Simulation summary

[DFT (r2SCAN)] stannite Ag2ZnSiS4: largest principal value of the r2SCAN BTE lattice thermal conductivity tensor at 300 K = 1.09 W m-1 K-1
[r2SCAN+rVV10] MgZnTe2 [P-4m2]: largest principal value of the r2SCAN BTE lattice thermal conductivity tensor at 300 K = 12.43 W m-1 K-1
[DFT (r2SCAN)] zinc-blende calcium monotelluride: mean atomic volume = 44.4 Å3/atom [experimental value: CaTe (Fm-3m): volume = 31.93 Å³/atom (diffraction)]
[DFT (r2SCAN)] LiSrSb [Pnma], (101) surface: specific surface energy = 0.67 J/m2
[Boltzmann equation in r2SCAN] Na2Zn3F8 [C2/m]: relative coherence contribution to the lattice thermal conductivity at 300 K (r2SCAN) = 18.29 %, highest-to-lowest directional ratio of lattice thermal conductivity κl at 300 K obtained by solving the BTE with r2SCAN force constants = 1.69, worst-direction phonon thermal conductivity kph at 300 K (Boltzmann transport, r2SCAN) = 1.81 W m-1 K-1, mode-averaged phonon linewidth normalized by frequency at 300 K with the r2SCAN meta-GGA = 5.2 %, average lattice thermal conductivity at 300 K from the Boltzmann transport equation with r2SCAN = 2.50 W m-1 K-1
[r2SCAN+rVV10] BaHf4N6 [Cmcm], (001) surface (remark: may be polar): specific surface energy = 1.65 J/m2
[hybrid DFT (HSE06)] Cu2CdSiSe3S [Cm] (remark: without LO-TO splitting): highest phonon wavenumber at q = 0 (without LO–TO splitting) = 478 cm-1
[r2SCAN+U, with HSE06's ε∞] nickel(II) pyrovanadate [P21/c]: static dielectric constant = 8.4